{"compound": "diamond cubic silicon", "space_group": "Fd-3m", "system": "(1 1 0) slab, H-terminated 5.8 Å slab", "method": "PBEsol", "EA [eV]": 3.4}
{"compound": "Ge3CSi12", "space_group": "I-4m2", "method": "PET-MAD-S 1.6 (machine-learned potential)", "heat of formation [eV/atom]": 0.1}
{"compound": "alpha-alumina", "system": "(10-11) slab, 9.9 Å thin film", "method": "PBE", "ionization energy [eV]": 7.1}
{"compound": "Sb2Se2Te", "space_group": "C2/m", "experiment": "Sb2Se2Te (R3m): volume 28.79 Å³/atom (diffraction)", "method": "PET-MAD-S 1.6+D3(BJ) (machine-learned potential)", "cell volume per atom [Å³/atom]": 29}
{"compound": "Mo3NbSe8", "space_group": "Pmm2", "method": "GFN1-xTB (tight binding)", "remark": "doubtful: it relaxed to a cell whose proportions differ from the given one's by over 8%", "electronic DOS in a window of about ±0.4 eV centered on the Fermi energy [states/eV per atom]": 0.380}
{"compound": "InAlSr6N6", "space_group": "P-6", "method": "PET-OMat-S+D3(BJ) (machine-learned potential)", "heat of formation [eV/atom]": -0.8}
{"compound": "HfSi4C5", "space_group": "I-4", "method": "r2SCAN", "length of lattice vector a [angstrom]": 7.076, "c [angstrom]": 4.524, "theoretical density [g/cc]": 5.144, "average nearest-neighbor distance [angstrom]": 1.916, "min. internuclear distance [angstrom]": 1.886}
{"compound": "TaTi", "space_group": "Cmmm", "system": "(0 1 0) slab, 18.6 Å thin film", "method": "PBE", "E_surf [J m-2]": 2.1}
{"compound": "Ba2BiSbS6", "space_group": "C2/m", "method": "vdW-DF-cx", "cell volume per atom [Å³/atom]": 27}
{"compound": "hcp Ru", "space_group": "P63/mmc", "system": "(0001) surface, 8.6 Å film", "method": "LDA+SOC", "electronic DOS in a window of about ±0.2 eV centered on the Fermi energy [states/eV per atom]": 1.261}
{"compound": "chalcopyrite Ga2PAs", "space_group": "I-42d", "system": "(110) surface, 5.9 Å film", "method": "PBEsol", "ionization energy [eV]": 5.2}
{"compound": "MgSn3O4", "space_group": "I4mm", "system": "sheet, 2 layers", "method": "SevenNet-0+D3(BJ) (machine-learned potential)", "energy of cleavage [J m-2]": 0.4}
{"compound": "CdAgSb", "space_group": "F-43m", "method": "PBE", "electronic DOS in a window of about ±0.4 eV centered on the Fermi energy [states/eV per atom]": 0.335}
{"compound": "Ti2NbHfO8", "space_group": "Pmmm", "system": "neutral point defect V_O (next to 2 Nb and 1 Ti), simulation box of 36 atoms", "method": "LDA", "electronic DOS in a window of about ±0.4 eV centered on the Fermi energy [states/eV per atom]": 0.298}
{"compound": "Zn2SSe", "space_group": "R3m", "system": "Sb substituting for S, 1 in 7", "method": "PBEsol", "ΔE_sub [eV]": 2.8}
{"compound": "TiHfGe2Si2", "space_group": "F222", "method": "PBE", "electronic DOS in a window of about ±0.2 eV centered on the Fermi energy [states/eV per atom]": 0.348, "polycrystalline shear modulus in the Voigt-Reuss-Hill approximation [GPa]": 92.14, "E_VRH [GPa]": 221.6, "Poisson's ratio (Voigt–Reuss–Hill average)": 0.203, "longitudinal sound speed in the polycrystalline material [km s⁻¹]": 5.811, "transverse wave speed c_T in a polycrystalline solid [km s⁻¹]": 3.548}
{"compound": "Pt2PdAu", "space_group": "Pmm2", "method": "PBE", "remark": "doubtful: the average over energy may be far from the value at the Fermi level itself, and can even change the other way", "electronic DOS in a window of about ±0.4 eV centered on the Fermi energy [states/eV per atom]": 1.212}
{"compound": "alpha-mercury sulfide", "system": "point defect Sb_S, on 1 of 12 sublattice sites", "method": "SCAN", "remark": "doubtful: it includes the strain energy of another functional's geometry", "ΔE_sub [eV]": 1.3}
{"compound": "ZnTe", "space_group": "P6222", "system": "neutral Zn vacancy, 24-atom cell", "experiment": "undoped ZnTe (cubic, F-43m): band gap 2.26 eV (300 K)", "method": "PBEsol+D3", "calculated largest energy gap near the Fermi level [eV]": 0.850, "calculated HOMO-LUMO energy gap ΔE_HL [eV]": 0.000}
{"compound": "Na2ZnTaO4", "space_group": "P-6m2", "system": "N substituting for O (next to 3 Ta), 25% N", "method": "LDA", "electronic DOS in a window of about ±0.4 eV centered on the Fermi energy [states/eV per atom]": 0.079}
{"compound": "Ti2HfN3", "space_group": "P-3m1", "system": "(10-10) slab, 10.7 Å thin film", "method": "PBE", "electronic DOS in a window of about ±0.2 eV centered on the Fermi energy [states/eV per atom]": 0.460}
{"compound": "WSSe", "system": "neutral point defect V_S (site 2 of 3) in a sheet, simulation box of 27 atoms", "method": "PW91", "remark": "doubtful", "EA [eV]": 4.4}
{"compound": "magnesium metagermanate (MgGeO3)", "space_group": "C2/m", "method": "rigid-ion Morse (force field)", "lowest optical phonon frequency at Γ (imaginary shown as negative) [1/cm]": 112.6}
{"compound": "tetragonal silicon disulfide", "system": "(1 1 0) slab, 6.0 Å thin film", "method": "PBE+D3(BJ)", "EA [eV]": 4.5}